compound, space group, case, measured, functional, remark, result
KHS, "P2_1/m, monoclinic", "(010) surface plane, t_film = 12.2 Å", -, DFT (PBE), -, E_vac − E_VBM 4.9 eV
AlGaAs2, I-4m2, -, -, DFT (PBE), -, lattice parameter along the a axis 8.141 Å; lattice parameter c 11.48 Å
cuprite Cu2O, -, "neutral fluorine interstitial defect, O-rich case, periodic cell with 24 atoms", -, DFT (PBEsol), -, E_f -1.7 eV
Zn2Cd2SSe3, "Pm, monoclinic", "neutral selenium vacancy (site 3 of 3), 32-atom simulation cell", -, DFT (PBEsol), -, calculated largest gap near EF 1.337 eV; calculated energy separation between the highest filled and lowest empty states 1.337 eV
GeSiN2O, P21, "(001) surface, 9.6 Å film", -, MACE-MPA-0 (machine-learned potential), -, surface formation energy 1.4 J m-2
alpha-PbO, "P4/nmm, tetragonal", "2D form, 2-layer-thick film", -, rev-vdW-DF2, -, E_vac − E_VBM 4.5 eV
B1 TiC, -, -, -, DFT (PBEsol), -, "near-Fermi-level density of states (DOS, window half-width ≈ 0.4 eV) 0.161 states/eV per atom; Drude plasma energy ħω_p averaged over directions 3.595 eV; direction-averaged ρλ 23.41 10⁻¹⁶ Ω m²"
hcp Re, P63/mmc, "W substituting for Re, 1 in 36", -, DFT (PBE), doubtful: it includes the strain energy of another functional's geometry, substitution energy 0.5 eV
Ti4ZrN5, "Immm, orthorhombic", "(001) surface plane, t_film = 15.2 Å", -, optB88-vdW, -, "near-Fermi-level density of states (DOS, window half-width ≈ 0.2 eV) 0.473 states/eV per atom"
Ru3YB2, "P6/mmm, hexagonal", -, volume 13.13 Å³/atom (diffraction), MACE-MPA-0 (machine-learned potential), -, volume 13 A^3/atom
Ni3Co, "P6_3/mmc, hexagonal", "(0001) surface plane, t_film = 8.0 Å", -, DFT-LDA, -, magnetic moment 0.9 μ_B/atom
Ga3As2Sb, Imm2, "(010) surface, 18.8 Å film", -, DFT (PBE), -, surface formation energy 0.6 J m-2
YSc2AlN4, C2/m, -, -, DFT (PBE), -, calculated band gap 0.4 eV
Sn4LiNaAs4, "P2/m, monoclinic", -, -, DFT (PBE), -, "near-Fermi-level density of states (DOS, window half-width ≈ 0.4 eV) 0.298 states/eV per atom; G_Hill 14.35 GPa; Hill-averaged Young's modulus 37.61 GPa; maximum zone-centre vibrational frequency of the computational cell 205.5 cm⁻¹; ΔE_mix vs. R-3m NaSn2As2 and R-3m LiSn2As2 7.347 meV/atom; Hill-averaged Poisson ratio 0.310"
Hf5CN4, "R-3m, rhombohedral", "neutral boron interstitial defect, 30-atom simulation cell", -, DFT-LDA, -, "near-Fermi-level density of states (DOS, window half-width ≈ 0.4 eV) 0.245 states/eV per atom"
monoclinic AlGaO3, -, "(100) surface plane, t_film = 11.5 Å", "AlGaO3 (alloy, R-3c): band gap 6.45 eV (film, XPS energy-loss onset)", PBE0@PBE, -, calculated lowest direct bandgap 5.905 eV
SnGe, "P6_3/mmc, hexagonal", "(11-20) surface plane, t_film = 8.2 Å", -, PET-OMAD-S (machine-learned potential), -, surface formation energy 0.6 J m-2
WGeSi, "P4/mmm, tetragonal", -, -, WC, -, "near-Fermi-level density of states (DOS, window half-width ≈ 0.2 eV) 0.186 states/eV per atom"
MoSi, "P2_13, cubic", -, -, DFT-LDA, -, "near-Fermi-level density of states (DOS, window half-width ≈ 0.2 eV) 0.662 states/eV per atom"
GaAlSb2, R3m, "(11-20) surface, 13.0 Å film", -, DFT (PBEsol), -, E_vac − E_CBM 4.1 eV
α-GeTe, R3m, "(11-20) surface, 16.9 Å film", -, r2SCAN meta-GGA, doubtful: it includes the strain energy of another functional's geometry, surface formation energy 0.3 J m-2
AlSb, "P3m1, trigonal", "neutral aluminum vacancy, +2.25% biaxial (0001) strain, 36-atom supercell, Sb-rich conditions", -, DFT-LDA, doubtful, E_f 2.5 eV
Pb3SnGe2Si2, "Fmm2, orthorhombic", -, -, r²SCAN+SOC, -, "near-Fermi-level density of states (DOS, window half-width ≈ 0.4 eV) 0.322 states/eV per atom"
GaAlSbBi, "R3m, rhombohedral", "antimony-site selenium, site fraction 1/7", -, DFT-LDA, doubtful, substitution energy -0.4 eV
brannerite V2CdO6, -, "(010) surface plane, t_film = 5.3 Å", -, DFT (PBEsol), -, E_vac − E_CBM 4.9 eV
Ni9Fe2Mn, "P-3m1, trigonal", -, -, DFT (PBEsol), -, volume 11 A^3/atom
Cu2LiF5, "Cmcm, orthorhombic", "(001) surface plane, t_film = 14.6 Å", -, r2SCAN meta-GGA, -, E_vac − E_CBM 6.9 eV
MoWS2Se2, "Cm, monoclinic", "neutral molybdenum on the tungsten site (next to 2 S and 4 Se), 24-atom supercell, referenced to the pure elements", -, PET-OMat-S (machine-learned potential), doubtful: it includes the strain energy of another functional's geometry, E_f -0.3 eV
InSc2N3, "Immm, orthorhombic", "neutral scandium vacancy, 30-atom supercell, referenced to the pure elements", -, DFT-LDA, doubtful: it includes the strain energy of another functional's geometry, E_f 9.6 eV
NiPt3Si4, "Pm, monoclinic", -, -, DFT (PBEsol), -, lattice parameter along the a axis 5.435 Å; lattice parameter b 3.544 Å; lattice parameter c 5.872 Å
Al3Ga2InP6, "P31m, trigonal", -, -, MACE-MPA-0 (machine-learned potential), -, E_f -0.5 eV/atom
Zr5Te4, "I4/m, tetragonal", -, -, PET-OMAD-S (machine-learned potential), -, E_f -0.9 eV/atom